First-principles data

formula & symmetry & system & theory & volume per atom [A^3/atom] & measured \\
\hline
titanium diselenide & P6$_{3}$mc & biaxially strained by +1.6% in the (0001) plane & optB88-vdW & 23 & unstrained TiSe2 (P-3m1): volume 21.80 Å³/atom (diffraction) \\
O5 S1 Sr1 Ta2 & Cm & - & DFT-PBEsol & 16 & - \\
RbScO2 & I-42d & at 3 GPa & DFT (LDA) & 17 & RbScO2 (P63/mmc) at ambient pressure: volume 14.63 Å³/atom (diffraction) \\
Cu2 Ga1 Ir1 & P4/mmm & - & DFT (r2SCAN) & 13 & - \\
Cu1 Ge1 In1 S4 & I$\bar{4}$ & biaxially strained by +2% in the (100) plane & DFT (r2SCAN) & 23 & - \\
Cu1 Hf2 N1 Zr1 & P4/mmm & - & DFT-PBEsol & 16 & - \\
Ca2 Ga1 In3 Te8 & Pm & biaxially strained by +3.6% in the (010) plane & optPBE-vdW & 37 & - \\
Br6 In2 Pb1 & R3 & - & DFT-PBEsol & 33 & - \\
Mg1 Si2 & R$\bar{3}$m & - & DFT-PBEsol & 19 & - \\
Ge2 N8 Si1 Sn3 & R3m & - & optPBE-vdW & 12 & - \\
beryllium sulphide & P4/nmm & - & r2SCAN+D3(BJ) & 16 & - \\
gallium orthoarsenate & I$\bar{4}$ & - & hybrid DFT (HSE06) & 17 & GaAsO4 (P3121): volume 13.63 Å³/atom (293 K, diffraction) \\